DFT results

Cs2RbI3 (space group I4/mmm) was studied in PBEsol, where its hole eff. mass (directional harmonic avg.) equals 1.145 m_0.
Within r²SCAN, Ga2InSbAs2 (space group P3m1) (remark: without LO-TO splitting) is found to have a top zone-centre optical mode of 245 cm^-1.
Within PBE, SrCaSn2O6 (space group Fm-3m) (at p = 2.5 GPa) (remark: doubtful) is found to have a hole eff. mass (directional harmonic avg.) of 0.986 m_0.
ZrTi2PdSi4 (space group Pm) ((010) biaxial strain, ε = +0.5%) was studied in PBEsol, where its distance from palladium to the furthest atom in its first coordination sphere equals 2.802 Å and its relative change in the (010) interplanar spacing equals -0.474 %.
Within LDA, Si5C7 (space group Cm) (+1% equibiaxial strain in (010), other strain components zero) is found to have a mean density of states in a window of roughly ±0.4 eV centred on EF of 0.101 states/eV per atom.
Within HSE06@PBE, TaNbO5 (space group Pmm2) (+3.6% [100]/[010] shear strain) is found to have a calculated band-gap energy of 3.88 eV.
Within PBEsol, ZnMnS2 (space group R3m) (remark: not the ground state; doubtful: the gap is so narrow that the bands may be inverted) is found to have a conduction-band effective mass of 2.92 m_0.
Within B3PW91, GaB2As2Sb (space group P3m1) is found to have a calculated band-gap energy of 1.37 eV.
Within PBE, Sc2O2Te (space group I4/mmm) is found to have a mass density of 5.045 g/cm³, a mean NN distance of 2.342 Å, a cell length a of 3.726 Å, a unit-cell edge length c of 11.83 Å and a Te-site bond length averaged over the 22 nearest neighbours of 3.505 Å.
Within PBEsol, rutile GeO2 (space group P42/mnm) (+1.2% biaxial strain in the (001) plane) is found to have a minimum optical phonon frequency ω_min at the Γ point (imaginary modes negative) of 154.0 cm^-1, a direction-averaged optical dielectric constant of 4.451 and a polarization-averaged long-wavelength refractive index of 2.110. In the lab, unstrained GeO2 (P42/mnm) shows an electronic permittivity of 4.4 (along c). In the lab, unstrained GeO2 (crystalline, 6-coordinated Ge, P42/mnm) shows a refractive index of 2.016 (at 589 nm, mean over crystal directions if anisotropic).
Within PBE+D3(BJ), BiVSe4 (space group P3m1) is found to have a formation energy of -0.28 eV/atom.
In2AlAs3 (space group I-4m2) (uniaxial strain ε = -2% along [110]) was studied in MACE-MPA-0 (machine-learned potential) (remark: without LO-TO splitting), where its top zone-centre optical mode equals 322 cm^-1.
Within LDA, KCuH2O2 (space group C2) is found to have a minimum optical phonon frequency ω_min at the Γ point (imaginary modes negative) of -56.86 cm^-1.
SiGe (space group P-3m1) was studied in HSE06, where its calculated minimum vertical band gap equals 0.559 eV.
Within PBE+D3(BJ), InGaSeTe (space group R3m) ((0001) biaxial strain, ε = +1.5%) is found to have a relative change in the (0001) interplanar spacing of -1.074 %.
Y2GaIn2As (space group Amm2) (at p = 1 GPa) was studied in PBE, where its cell length a equals 5.997 Å, its lattice parameter b equals 4.444 Å, its unit-cell edge length c equals 10.40 Å, its mass density equals 6.615 g/cm³, its mean NN distance equals 2.955 Å and its min. As–1NN distance equals 2.959 Å.
Within LDA, soda niter (NaNO3) (at p = 2 GPa) is found to have a volume of 10.7 Å3/atom. As measured, NaNO3 (R-3c) at ambient pressure has a volume of 12.69 Å³/atom (diffraction).
NaLaTi2O6 (space group P4/mmm) was studied in PBEsol, where its mass density equals 5.082 g/cm³, its mean NN distance equals 2.077 Å, its cell length a equals 3.851 Å, its unit-cell edge length c equals 7.793 Å and its Ti-site bond length averaged over the 6 nearest neighbours equals 1.941 Å.
KYIrO4 (space group I4mm) was studied in r²SCAN, where its mean density of states in a window of roughly ±0.2 eV centred on EF equals 0.499 states/eV per atom, its spin polarization ratio near the Fermi energy equals -79.75 % and its highest spin magnetic moment among all atomic sites equals 0.592 μB.
Sr2TiRuO6 (space group I4/m) (+2.4% equibiaxial strain in (001), other strain components zero) was studied in SevenNet-0 (machine-learned potential), where its energy difference ΔE with respect to the unstrained lattice equals 14.09 meV/atom and its average in-plane stress (σxx + σyy)/2 (tensile > 0) equals 7.217 GPa.
Sn2GeSiO8 (space group P2/m) (-3% equibiaxial strain in (001), other strain components zero) was studied in MACE-MPA-0 (machine-learned potential), where its energy difference ΔE with respect to the unstrained lattice equals 30.71 meV/atom and its average in-plane stress (σxx + σyy)/2 (tensile > 0) equals -16.00 GPa.
Within r²SCAN, InGa4Al3N8 (space group Cm) (uniaxial strain ε = +1% along [001]) is found to have a conduction-band effective mass of 0.21 m_0.
Within PBE, InGaBP3 (space group Cm) is found to have a volume of 19.1 Å3/atom.
Within PBEsol, PtNi3Ge2Si2 (space group Pm) ((001) biaxial strain, ε = +1.5%) is found to have a volume of 13.4 Å3/atom.
In4AlAs3Sb2 (space group Cm) was studied in PET-OMat-S (machine-learned potential), where its K0 equals 45 GPa.
Within optB88-vdW, NiCo2B (space group Pnma) is found to have a net spin moment of 0.58 μB per atom.
Within HSE06, O3-NaCoO2 (space group R-3m) (+0.8% uniaxial strain along [1-100]) is found to have a calculated minimum vertical band gap of 4.205 eV.
Within PW91, a two-dimensional (2D) nanosheet of SnSeTe (under an in-plane biaxial strain of +3.6%) (remark: doubtful) is found to have an IP of 5.47 eV.
B1 InAs was studied in PBEsol, where its mean density of states in a window of roughly ±0.2 eV centred on EF equals 0.567 states/eV per atom and its avg. Fermi velocity vF equals 8.464 10⁵ m/s.
V2CN (space group R-3m) was studied in r²SCAN, where its volume equals 8.8 Å3/atom.
hexagonal CdTe ((0001) biaxial strain, ε = +3%) was studied in PBE, where its conduction-band effective mass equals 0.05 m_0. In experiments on unstrained CdTe (F-43m), the electron mass is 0.11 m_e (298 K).
Fe2Ni (space group P-3m1) was studied in WC, where its net spin moment equals 1.93 μB per atom.